| Compound | Space group | Case | Functional | Remark | Result | measured |
|---|---|---|---|---|---|---|
| LuScSe2 | #123 | - | MS-B86bl | doubtful: the cell isn't fully relaxed | ΔHf -1.5 eV atom⁻¹ | - |
| ScNi2Ge2 | #139 | - | GGA-PBEsol | - | bulk modulus B0 136 GPa | - |
| Ba2SrAl2AsP3 | #8 | - | r²SCAN | - | mean Al-site bond distance (CN = 4) 2.452 Å | - |
| YBr2Cl | #1 | - | HSE06+D3(BJ) | - | calculated direct gap Eg,dir 5.275 eV; direction-averaged hole mass mh (harmonic mean) 1.078 mₑ | - |
| Sc6TaSbO2 | #225 | - | r²SCAN+rVV10 | - | N(E) within ~0.2 eV of EF 1.171 states/eV per atom | - |
| Mg5In | R32 | - | r²SCAN | - | ab-plane electron-phonon resistivity at room temperature 9.471 uOhm cm; phonon-limited resistivity along the c axis at room temperature 7.197 uOhm cm; electron-phonon interaction constant lambda 0.334; electron mean free path λ (300 K) 14.64 nm | - |
| PbMg2SeTe2 | #8 | - | GGA-PBEsol | - | V/N 34 Å³/atom | - |
| AuAg | #59 | - | r²SCAN-L | - | N(E) within ~0.2 eV of EF 0.315 states/eV per atom | - |
| SrB2SiO6 | #148 | - | HSE | - | calculated density 3.804 g/cc; avg. NN distance rNN 1.529 Å; lattice parameter a 4.678 Å; c 16.12 Å; mean Sr-site bond distance (CN = 6) 2.543 Å | - |
| Sn2Ge4Se2Te3S | #8 | - | MACE-MPA-0 (machine-learned potential) | - | θD^el 171.6 K | - |
| Co5Ga | Cmmm | - | optB88-vdW | doubtful: it includes the strain energy of another functional's geometry | ΔHf 0.0 eV atom⁻¹ | - |
| CuGa3Sb2Te2 | P-4m2 | - | HISS | - | V/N 28 Å³/atom | - |
| CsKH4N2 | Pm | - | HSE12 | - | calculated direct gap Eg,dir 3.657 eV | - |
| Rb2SICl3Br2 | #42 | - | r²SCAN | - | average electron effective mass 0.46 mₑ | - |
| W3Mo2Ru | #123 | - | r²SCAN | - | N(E) within ~0.2 eV of EF 0.870 states/eV per atom; direction-averaged ωp 4.641 eV; unscreened plasma energy in the basal plane 4.905 eV; Drude plasma energy ħω_p along the c axis 4.060 eV; product of resistivity and electron mean free path, averaged over directions 9.694 10⁻¹⁶ Ω m²; in-plane ρ0 × λ (⊥ c) 8.415 10⁻¹⁶ Ω m² | - |
| Li5AgSb2O8 | #81 | - | HSE | - | V/N 12 Å³/atom | - |
| BiSbSSe2 | #8 | - | SevenNet-0+D3(BJ) (machine-learned potential) | - | V/N 26 Å³/atom | - |
| Si6CSn2Ge3 | #5 | biaxially strained by -1.6% in the (001) plane | SevenNet-0 (machine-learned potential) | - | softest optical mode frequency at q = 0 (negative if unstable) 65.93 cm⁻¹ | - |
| BaCuSn | #187 | at the lattice parameters of BaAuSn | r²SCAN | - | N(E) within ~0.2 eV of EF 0.697 states/eV per atom; average band velocity magnitude at EF 4.123 10⁵ m/s; direction-averaged ωp 3.548 eV; unscreened plasma energy in the basal plane 3.331 eV; Drude plasma energy ħω_p along the c axis 3.947 eV; product of resistivity and electron mean free path, averaged over directions 20.38 10⁻¹⁶ Ω m² | - |
| Sr2YFeO6 | #225 | - | vdW-DF2 | not the ground state | V/N 14 Å³/atom | - |
| GaAl2B2N5 | #44 | - | GGA-PBEsol | doubtful | direction-averaged hole mass mh (harmonic mean) 0.687 mₑ | - |
| Ba2BeN2 | #139 | -0.75% strain applied along the [100] axis | PBEsol+D3(BJ) | - | ΔE vs. the undeformed cell 0.301 meV atom⁻¹; stress along the uniaxial loading direction (positive for tension) -0.672 GPa | - |
| orthorhombic LaScO3 | Pnma | +1.6% biaxial strain in the (001) plane, other dimensions held | RS-DDH | - | calculated direct gap Eg,dir 6.299 eV | unstrained LaScO3 (Pnma): band gap 6.0 eV (onset of optical conductivity) |
| ordered VTe1.75Se0.25 | #156 | - | PBEsol+DMFT | - | calculated bandgap 0.0 eV | - |